{"formula": "alpha-Sn", "sg": "Fd-3m", "xc": "PBE0", "rigidity modulus μ of the isotropic aggregate [GPa]": 29.2, "isotropic modulus of elasticity E [GPa]": 72.0, "aggregate Poisson's ratio": 0.233, "elastic stiffness constant C11 [GPa]": 72.3, "elastic stiffness constant C12 [GPa]": 31.3, "elastic stiffness constant C13 [GPa]": 31.3, "lab value": "C11 69 GPa (inelastic neutron scattering), C12 29.3 GPa (gray tin); Sn (I41/amd): Poisson's ratio 0.36; Sn (body-centred tetragonal, I41/amd): shear modulus 19 GPa; Sn (β, I41/amd): Young's modulus 50 GPa"}
{"formula": "calcite-type MgCO3", "xc": "rVV10", "rigidity modulus μ of the isotropic aggregate [GPa]": 66.9, "isotropic modulus of elasticity E [GPa]": 167, "aggregate Poisson's ratio": 0.252, "elastic stiffness constant C11 [GPa]": 254, "elastic stiffness constant C12 [GPa]": 73.8, "elastic stiffness constant C13 [GPa]": 59.6, "lab value": "shear modulus 69.9 GPa (Brillouin scattering), Young's modulus 169.7 GPa (magnesite), Poisson's ratio 0.247 (magnesite), C11 259 GPa (ultrasonic), C12 75.6 GPa (magnesite, 298 K), C13 58.8 GPa (magnesite, 298 K)"}
{"formula": "filled skutterudite CeFe4P12", "sg": "Im-3", "xc": "BLYP", "rigidity modulus μ of the isotropic aggregate [GPa]": 116, "isotropic modulus of elasticity E [GPa]": 268, "aggregate Poisson's ratio": 0.154, "elastic stiffness constant C11 [GPa]": 290, "elastic stiffness constant C12 [GPa]": 48.3, "elastic stiffness constant C13 [GPa]": 48.3}
{"formula": "B1 MgO", "xc": "revPBE+D3", "rigidity modulus μ of the isotropic aggregate [GPa]": 134, "isotropic modulus of elasticity E [GPa]": 314, "aggregate Poisson's ratio": 0.172, "elastic stiffness constant C11 [GPa]": 316, "elastic stiffness constant C12 [GPa]": 81.6, "elastic stiffness constant C13 [GPa]": 81.6, "lab value": "shear modulus 131 GPa (periclase, 298 K, VRH aggregate from single-crystal moduli), Young's modulus 294 GPa, Poisson's ratio 0.175 (cubic, 293 K, polycrystal average from single-crystal data), C11 286 GPa (periclase, single crystal, 298 K), C12 95.36 GPa (single crystal, 298 K)"}
{"formula": "Ti2CS", "sg": "P63/mmc", "xc": "vdW-DF2", "rigidity modulus μ of the isotropic aggregate [GPa]": 112, "isotropic modulus of elasticity E [GPa]": 270, "aggregate Poisson's ratio": 0.207, "elastic stiffness constant C11 [GPa]": 289, "elastic stiffness constant C12 [GPa]": 84.6, "elastic stiffness constant C13 [GPa]": 81.4, "lab value": "shear modulus 125 GPa (hexagonal 211 MAX phase, ceramic, 300 K, ultrasonic echo-pulse), Young's modulus 291 GPa (polycrystal, sound velocity), Poisson's ratio 0.16 (211 MAX phase)"}
{"formula": "ZB GaAs", "xc": "GGA-PBE", "rigidity modulus μ of the isotropic aggregate [GPa]": 40.7, "isotropic modulus of elasticity E [GPa]": 99.9, "aggregate Poisson's ratio": 0.227, "elastic stiffness constant C11 [GPa]": 99.5, "elastic stiffness constant C12 [GPa]": 41.8, "elastic stiffness constant C13 [GPa]": 41.8, "lab value": "shear modulus 46.6 GPa, Young's modulus 118 GPa, Poisson's ratio 0.23, C11 118.1 GPa, C12 53.72 GPa (single crystal, 300 K)"}
{"formula": "ErPdSb", "sg": "F-43m", "xc": "vdW-DF3-opt2", "rigidity modulus μ of the isotropic aggregate [GPa]": 46.8, "isotropic modulus of elasticity E [GPa]": 121, "aggregate Poisson's ratio": 0.295, "elastic stiffness constant C11 [GPa]": 154, "elastic stiffness constant C12 [GPa]": 70.8, "elastic stiffness constant C13 [GPa]": 70.8, "lab value": "Young's modulus 123 GPa (half-Heusler, polycrystal, spark plasma sintered, PEM)"}
{"formula": "CuRb2Cl4", "sg": "Cmce", "xc": "optB88-vdW", "rigidity modulus μ of the isotropic aggregate [GPa]": 8.28, "isotropic modulus of elasticity E [GPa]": 21.8, "aggregate Poisson's ratio": 0.314, "elastic stiffness constant C11 [GPa]": 47.0, "elastic stiffness constant C12 [GPa]": 13.4, "elastic stiffness constant C13 [GPa]": 13.4}